DFT (r2SCAN) predicts that Fe4Hf5Ge (P4/mmm) has a calculated band gap of 0.00 eV.
hybrid DFT (HSE06) predicts that CuSrSb2 (P4/nmm) (remark: doubtful: it includes the strain energy of another functional's geometry) has a formation enthalpy of -0.57 eV per atom.
DFT-PBEsol predicts that CoRhMnGe (F-43m) (-1% uniaxial deformation along [111]) has an orbital part of the moment on the most strongly magnetic element of 0.021 μB, an E_strained − E_unstrained of 1.189 meV atom⁻¹ and a stress along the uniaxial loading direction (positive for tension) of -3.002 GPa.
DFT (r2SCAN) gives Cu2K4PSb (Amm2) (remark: without LO-TO splitting) a maximum zone-center phonon frequency (no LO-TO splitting) of 362 1/cm.
DFT (LDA) predicts that PdSe (P63mc) has a formation enthalpy of -0.07 eV per atom.
PET-OMat-S (machine-learned potential) gives Rh2NbZr2 (Immm) a formation enthalpy of -0.49 eV per atom.
DFT-PBEsol gives Au2Ni (Cmmm) (ordered variant in Cmmm) (remark: doubtful: it relaxed to a cell whose proportions differ from the given one's by over 8%) a DOS near EF (about ±0.4 eV) of 1.223 states/eV per atom, a highest Gamma-point phonon wavenumber of the calculated cell of 198.9 1/cm and a ΔE relative to the I4/mmm configuration of 36.52 meV atom⁻¹.
DFT-PBEsol gives Mn2O3 (R-3) a highest spin moment of any atom of 4.612 μB. When Mn2O3 (Pbca) is measured, the ordered moment is 4.2 μB (for Mn, 2 K, neutron powder diffraction).
DFT (r2SCAN) predicts that IrTa9 (C2/m) has a lattice parameter a of 13.88 angstrom, a b lattice parameter of 4.650 angstrom, a lattice parameter c of 5.663 angstrom, a crystallographic density Dx of 17.21 g/cm³, an average nearest-neighbor distance of 2.807 angstrom and a β (conventional cell) of 105.9 °.
DFT (r2SCAN) gives Mo4AlTi3Nb8 (Pm-3m) a crystallographic density Dx of 7.953 g/cm³, an average nearest-neighbor distance of 2.789 angstrom, a lattice parameter a of 6.471 angstrom and a mean bond length between the Ti site and its 8 nearest neighbours of 2.793 angstrom.
DFT-PBEsol predicts that Ni2PtRu7 (P3m1) has a cell volume per atom of 13.0 Å3/atom.
MACE-MPA-0 (machine-learned potential) gives corundum-type V2O3 (R-3c) ((11-20) in-plane biaxial strain of +1%, no out-of-plane cell relaxation) an E_strained − E_unstrained of 2.625 meV atom⁻¹ and a ⟨σ∥⟩ (tension positive) of 3.866 GPa.